DFT results

Compound, Symmetry, System, Theory, Remark, Mean atomic volume [Å^3/atom], experiment
ordered Zr₂ZnIn₀.₂₅Ga₀.₇₅, No. 71, under biaxial strain of -3% in the (010) plane, PBEsol, -, 17.9, -
LaNiRhSn2, P4/nmm, -4.5% biaxial strain in the (001) plane, PET-OMat-S (machine-learned potential), -, 20.5, -
PbSnTe2, P21/m, -, rev-vdW-DF2, doubtful: it relaxed to a cell whose proportions differ from the given one's by over 8%, 33.4, -
ZrW₂S₄Se₂, No. 164, -, GFN1-xTB (tight binding), -, 18.7, -
BaAl₂ZrO₆, No. 123, pressurized to 5 GPa, rigid-ion Morse (force field), -, 10.3, -
Ca2SnO4, Pbam, +3% biaxial strain in the (010) plane, PET-MAD-S 1.6 (machine-learned potential), -, 13.4, unstrained Ca2SnO4 (Pbam): volume = 13.02 Å³/atom (diffraction)
Nb₂Mn₃Mo, No. 166, -, r2SCAN, doubtful, 14.7, -
Ba₅AuZn₄, No. 123, -, HSE06, -, 34.6, -
Cd₅Sn₃, No. 123, -, optB88-vdW, -, 25.9, -
BaMn₂NP, No. 63, pressurized to 2.5 GPa, PBEsol, not the ground state, 14.2, -
In2Cu2Hf2Se5S, Pm, +3% uniaxial strain along [100], PBEsol, -, 23.1, -
SrSnSe₂, No. 123, -, vdW-DF, -, 31.4, -
scheelite-type SrMoO4, I41/a, at 12 GPa, PBEsol, -, 12.7, SrMoO4 (I41/a) at ambient pressure: volume = 14.71 Å³/atom (diffraction)
SnCl₂F, No. 139, -, PET-OMat-S+D3(BJ) (machine-learned potential), -, 29.9, -
RhPd, I41/amd, -, r2SCAN, -, 14.3, -
alpha-PbO2-type SnO2, Pbcn, -2.4% uniaxial strain along [001], rigid-ion Morse (force field), -, 11.7, unstrained SnO2 (P42/mnm): volume = 11.91 Å³/atom (diffraction)
ordered Zr₀.₇₅Ti₀.₂₅S₂, No. 166, pressurized to 4 GPa, rev-vdW-DF2, -, 20.3, -
LaZrP₂, No. 166, -, r2SCAN, -, 22.4, -
GaBiSe2Te, P3m1, +0.8% biaxial strain in the (0001) plane, rev-vdW-DF2, -, 27.4, -
Rh, No. 225, under biaxial strain of -1% in the (110) plane, TPSS, -, 13.6, unstrained Rh (Fm-3m): volume = 13.75 Å³/atom (diffraction)
Na₄UO₅, No. 87, -, PBEsol, -, 13.1, -
Sr₂NiH₄, No. 139, -, SevenNet-l3i5+D3(BJ) (machine-learned potential), -, 13.8, -
ScNbRuIn, P4mm, -0.8% uniaxial strain along [100], r2SCAN, -, 18.6, -
Ag₂SnS₂Te, No. 36, [100] axis strained uniaxially by +0.5%, r2SCAN, -, 27.3, -